alpha-WSi2 by rev-vdW-DF2 → cell volume per atom 13.7 Å^3/atom [observed: volume 13.48 Å³/atom (diffraction)]
Ba2CoMoO6 (Fm-3m) by WC → N(E) within ~0.2 eV of E_F 0.452 states/eV per atom, DOS spin polarization near E_F -99.79 %, maximum site-projected spin moment 2.612 Bohr magnetons [observed: ordered moment 2 μB (for Co, 4 K, neutron diffraction)]
ordered Cd0.5Zn0.5S (P3m1), -4.5% biaxial strain parallel to (0001) by PBE → wavenumber of the lowest-lying optical phonon at the Brillouin zone centre (negative if imaginary) 27.84 1/cm
NbVP2 (Imm2), -4.5% biaxial strain in the (001) plane by PBE → N(E) within ~0.2 eV of E_F 0.315 states/eV per atom, average Fermi velocity 2.692 10⁵ m/s, strain energy per atom 67.18 meV/atom, average in-plane normal stress (+ tensile, − compressive) -16.24 GPa